{"compound": "monoclinic FeOCl·2H₂O", "space_group": "P2₁", "method": "GGA-PBE", "volume per atom [A^3/atom]": 16.1}
{"compound": "half-Heusler ZrPtSn", "method": "PBE0", "E_form [eV atom⁻¹]": -1.27}
{"compound": "orthorhombic Ta₂NbWCo₂", "space_group": "Fmm2", "method": "r²SCAN", "magnetization M [Bohr magnetons per atom]": 0.00}
{"compound": "titanium dioxide-II", "method": "GGA-PBE", "volume per atom [A^3/atom]": 10.5, "lab value": "TiO2 (P42/mnm): volume = 10.41 Å³/atom (diffraction)"}